* BaAuAs (P63/mmc): HSE06 theoretical energy gap 0.00 eV
* CsSr2Cl5 (Imm2): HSE06 theoretical energy gap 6.11 eV
* Ba2TiO4 (Ama2): r2SCAN theoretical energy gap 4.47 eV
* chalcopyrite As2BeSn: HSE06 theoretical energy gap 1.34 eV
* CrO4Pd (Cmcm): HSE06 theoretical energy gap 1.75 eV
* CsLuTe5Zn3 (R3m): HSE06 theoretical energy gap 1.88 eV
* Bi4CdTe7 (P-3m1): r2SCAN+rVV10 theoretical energy gap 0.66 eV
* RhSbSe3 (Pnma): r2SCAN+rVV10 theoretical energy gap 0.56 eV
* BiBrCdO2 (Cmcm): G0W0 with spin-orbit coupling theoretical energy gap 3.12 eV; vs measured: BiBrCdO2 (alloy, I4/mmm): band gap = 2.76 eV (nanostructure, diffuse reflectance)
* RbLi5As2 (R-3m): r2SCAN theoretical energy gap 0.89 eV
* H3O2P (P21): HSE06 theoretical energy gap 6.93 eV
* Ba3O5Tl4 (R3m): HSE06 theoretical energy gap 2.50 eV
* GaS8V4 (F-43m): PBE theoretical energy gap 0.00 eV; vs measured: band gap = 0.26 eV (cubic lacunar spinel, single crystal, 300 K, infrared reflectivity)
* BrCl3Cs2Mg (Pnma): HSEsol theoretical energy gap 6.01 eV
* Co2O6Te (P2): r2SCAN+U theoretical energy gap 1.11 eV
* Ba2F2Te (I4/mmm): an optimally tuned hybrid with spin-orbit coupling theoretical energy gap 3.79 eV
* As2Li4Mg (R-3m): HSE06 theoretical energy gap 1.03 eV
* Ca3Al2O6 (C3A) (I4/mmm): HSE06 theoretical energy gap 4.21 eV
* MgS (F-43m): GW (G0W0 from r2SCAN) theoretical energy gap 5.59 eV
* NdHO (neodymium hydride oxide) (Pnma): r2SCAN (remark: 4f levels left out) theoretical energy gap 3.40 eV
* Cr3KO6 (P2/m): r2SCAN+U theoretical energy gap 0.00 eV
* CsF6In2Rb (F-43m): r2SCAN theoretical energy gap 3.10 eV
* Ag3S4V (Pmn21): HSE06 theoretical energy gap 1.33 eV
* double perovskite CoO6RuY2: r2SCAN+U theoretical energy gap 0.51 eV
* F6NaRbZr (P4/nmm): HSE06 theoretical energy gap 9.16 eV
* CsH4LiN2 (P6222): r2SCAN theoretical energy gap 2.86 eV
* BIr5ReTa2 (P4/nmm): r2SCAN theoretical energy gap 0.00 eV
* CeCuFSb (P4/nmm): HSE06 theoretical energy gap 0.00 eV
* AuTeTl (Pmma): rev-vdW-DF2 theoretical energy gap 0.00 eV
* RbTl4F5 (I4/m): HSE06 theoretical energy gap 3.69 eV
* Cu3KS2 (P-3m1): r2SCAN+rVV10 theoretical energy gap 1.28 eV; vs measured: Cu3KS2 (C2/m): band gap = 1.46 eV (powder, UV-vis absorption)
* CaN2Ti (P4/nmm): DD-r2SCANH theoretical energy gap 2.12 eV